At the r2SCAN level, WSnO4 in Cmmm, no. 65 shows an average volume per atom of 12 Å3/atom. Measurements on WSnO4 (Pnna) find a volume of 13.65 Å³/atom (diffraction).
According to PBEsol, GaAl2As3 in P3m1, no. 156 (-1% biaxial strain in the (10-10) plane) has a computed band gap of 1.1 eV.
According to PBEsol, MgPb2SnSe4 in C2/m, no. 12 (remark: doubtful: the gap is so narrow that the bands may be inverted) has an electron effective mass of 0.20 mₑ.
According to r2SCAN, BaGa3Si in I4mm has a room-temperature resistivity of 14 micro-ohm cm.
According to r2SCAN, CuGeF6 in P-1, no. 2 (-0.5% biaxial strain in the (001) plane) (remark: without LO-TO splitting) has a highest phonon wavenumber at q = 0 (without LO–TO splitting) of 658 cm^-1.
At the HSE06 level, Co2ZrGe2 in I4/mmm, no. 139 (+0.8% biaxial strain in the (110) plane) shows a lowest ω_opt(Γ) (< 0 if imaginary) of 138.7 cm^-1.
At the HSE06 level, A15 V3Ga in Pm-3n shows an average volume per atom of 13 Å3/atom.
According to OFR2, Ta2CO in P-3m1, no. 164 has a formation energy of -0.9 eV per atom.
At the vdW-DF-C09 level, TiSnPtS6 in R3, no. 146 (+2.4% biaxial strain in the (0001) plane) shows an average volume per atom of 20 Å3/atom.
At the TM level, MoCoAl2 in P4/mmm, no. 123 (remark: not the ground state; doubtful) shows an average volume per atom of 13 Å3/atom.
According to r²SCAN+D4, AgInSe2 (silver indium selenide) in R-3m, no. 166 has a mean density of states in a window of roughly ±0.2 eV centred on EF of 0.217 states/eV per atom and a ⟨vF⟩ of 3.549 10⁵ m/s.
According to PBEsol, MgIn2S4 in P-42m has a total (electronic + ionic) dielectric constant of 9.
At the evGW0@r²SCAN level, In2GaAlP4 in Pmm2, no. 25 shows a computed band gap of 2.1 eV. In the lab, Al0.25Ga0.25In0.5P (alloy, F-43m) shows a band gap of 2.25 eV (disordered alloy, at direct-indirect crossover composition).
At the LDA (VWN) level, BaGa2H6 in R3m, no. 160 shows a computed band gap of 2.5 eV.
According to r2SCAN, Sn7C in P-43m, no. 215 (+1.5% shear strain between [001] and [110]) (remark: without LO-TO splitting) has a highest phonon wavenumber at q = 0 (without LO–TO splitting) of 432 cm^-1.
According to LDA, ordered Ba0.75Ca0.25Te in Cmmm, no. 65 (+2% biaxial strain in the (001) plane) has a computed smallest valence-to-conduction band gap at the same k-point of 1.218 eV.
According to HSEsol, CrCuTe4 in P2/m, no. 10 (+1.5% biaxial strain in the (100) plane) has a mean density of states in a window of roughly ±0.2 eV centred on EF of 0.203 states/eV per atom, a spin polarization P close to the Fermi level of 28.27 %, a maximum site-projected spin moment of 3.371 Bohr magnetons, an E(ε) − E(0) of 3.194 meV per atom and an average in-plane normal stress (+ tensile, − compressive) of 1.325 GPa.
According to MACE-MPA-0 (machine-learned potential), Zr3Zn2In in P4/mmm, no. 123 has a lowest ω_opt(Γ) (< 0 if imaginary) of 73.27 cm^-1.
According to HSE06+D3(BJ), C2F6S in P2_1/m, no. 11 (remark: without LO-TO splitting) has a highest phonon wavenumber at q = 0 (without LO–TO splitting) of 1878 cm^-1.
According to HSE06, CuInSSe in I2_12_12_1, no. 24 has an average volume per atom of 23 Å3/atom.
At the WC level, LiPtIn2 in Fm-3m, no. 225 shows a mean density of states in a window of roughly ±0.2 eV centred on EF of 0.253 states/eV per atom and a ⟨vF⟩ of 10.76 10⁵ m/s.
According to vdW-DF3-opt2, Ge3Ga3Sb3Se2S in P31m (remark: doubtful: the gap is so narrow that the bands may be inverted) has an electron effective mass of 0.18 mₑ.
At the RPA@PBEsol level, CsCl-type cobalt monosilicide (remark: doubtful: it includes the strain energy of another functional's geometry) shows a relative energy E_rel (reference: P213 structure) of 226.6 meV per atom.
According to PBEsol, BaSrBi2O2Te3 in Cm, no. 8 (remark: doubtful) has a total (electronic + ionic) dielectric constant of 37.